DFT results

According to DFT (PBE), Fe$_{2}$PtNi (space group Cmmm, orthorhombic) (-1% uniaxial strain along [001]) has a first-shell Ni bond distance (max.) of 2.623 Å and a mean transverse strain ε$_{trans}$ of 0.237 %.
According to DFT (PBE), Rh2O3(II)-type gallia (+2.4% biaxial strain in the (001) plane) has a conduction-band effective mass of 0.19 m₀. Experiment gives unstrained Ga2O3 (beta, monoclinic, C2/m) an electron mass of 0.28 m_e.